DFT results

| Crystal | Space group | Case | Method | Remark | Calculated largest gap near E<sub>F</sub> [eV] | Calculated energy of the lowest unoccupied state relative to the highest occupied state [eV] | experiment |
|---|---|---|---|---|---|---|---|
| O<sub>3</sub>SnTi | P-1 | Bi<sub>Sn</sub> defect, 1 in 6 | GGA-PBEsol | doubtful: it relaxed to a cell whose proportions differ from the given one's by over 8% | 1.914 | 0.000 | undoped O3SnTi (R-3): band gap = 1.82 eV (powder, diffuse reflectance) |
| Li<sub>3</sub>NpO<sub>4</sub> | Fmmm | - | LDA+U | doubtful: the run may have ended in a false, metastable or unconverged electronic or spin state | 0.658 | 0.000 | - |